Simulation summary

Li3Ag (space group Pm-3m) by PET-OMAD-S (machine-learned potential) -> volume per atom 16.4 Å3/atom
B2 CuZn, external pressure of 12 GPa by RPBE -> volume per atom 12.4 Å3/atom; vs experiment: CuZn (Pm-3m) at ambient pressure: volume 12.77 Å³/atom (diffraction)
TiAl3-type Ni$_3$Ta by PET-OMat-S (machine-learned potential) -> volume per atom 12.3 Å3/atom; vs experiment: volume 12.26 Å³/atom (diffraction)
magnesium oxide (MgO) (space group Fm-3m), +0.8% axial strain in the [001] direction by LAK -> volume per atom 9.3 Å3/atom; vs experiment: unstrained MgO (Fm-3m): volume 9.35 Å³/atom (300 K, diffraction)
Cu$_2$InNi (space group F-43m) by MACE-MPA-0 (machine-learned potential) -> volume per atom 13.9 Å3/atom
hcp Sr (space group P63/mmc) by AM05 -> volume per atom 53.9 Å3/atom; vs experiment: Sr (Fm-3m): volume 56.32 Å³/atom (diffraction)
ZrMoN2 (space group P-6m2) by r2SCAN meta-GGA -> volume per atom 10.9 Å3/atom
cubic Ag2O (space group Pn-3m) by PET-OMAD-S (machine-learned potential) -> volume per atom 17.4 Å3/atom; vs experiment: volume 17.50 Å³/atom (diffraction)
beryllium (Be) (space group P6$_3$/mmc), external pressure of 6 GPa by DFT (PBEsol) -> volume per atom 7.5 Å3/atom; vs experiment: Be (P63/mmc) at ambient pressure: volume 8.11 Å³/atom (diffraction)
rock-salt lanthanum monoselenide by r2SCAN meta-GGA -> volume per atom 28.5 Å3/atom; vs experiment: volume 27.82 Å³/atom (diffraction)
hcp silver (space group P6$_3$/mmc) by PBE+rVV10L -> volume per atom 17.4 Å3/atom; vs experiment: volume 17.81 Å³/atom (diffraction)
diamond-cubic germanium by GFN1-xTB (tight binding) -> volume per atom 24.4 Å3/atom; vs experiment: volume 22.63 Å³/atom (298 K, diffraction)
HfTiNbN3 (space group I4mm) by PET-MAD-S 1.6 (machine-learned potential) -> volume per atom 10.8 Å3/atom
antifluorite Li2Se (space group Fm-3m), at 2 GPa by r2SCAN+SOC -> volume per atom 17.0 Å3/atom; vs experiment: Li2Se (Fm-3m) at ambient pressure: volume 18.05 Å³/atom (diffraction)
C$_2$SiTi (space group P3m1), +1.5% axial strain in the [11-20] direction by r2SCAN meta-GGA -> volume per atom 11.7 Å3/atom
CNb$_2$Ru (space group P6$_3$/mmc) by MACE-MPA-0 (machine-learned potential) -> volume per atom 14.1 Å3/atom